DFT results

formula, space group, case, functional, volume [Å³ per atom], measured
Tl2SeO4, Pnma, -, r2SCAN+rVV10, 18, volume = 18.91 Å³/atom (diffraction)
Ca2Al7, R-3m, -, LDA, 19, -
Sr5Ga2As6, Pbam, -, r2SCAN, 27, -
Hf3Pd12Hg, P4/mmm, -, r2SCAN, 16, -
Si53B, F-43m, -, HSE06, 20, -
AuSb4Te7, P-3m1, -, r2SCAN+rVV10, 31, -
CuInTe2, I-42d, -, r2SCANh, 30, volume = 29.33 Å³/atom (diffraction)
Na2LiNi3O6, P-1, -, r2SCAN+U+rVV10, 9, -
Sc6Te2S3, C2/m, -, r2SCAN, 22, -
La4WSi5O18, P1, -, r2SCAN, 15, -
Ti8Ru7Al15, Imm2, no spin, r2SCAN, 15, -
CsNbN2, Fd-3m, -, r2SCAN, 22, -
V3Fe4Ga, R-3m, -, r2SCAN, 13, -
Mn2AlSi, I4/mmm, -, r2SCAN, 13, -
Ag2CuPSe4, P1, ISPIN = 1, r2SCAN, 23, -
Mg3Ag6Zn, P21/m, -, r2SCAN, 17, -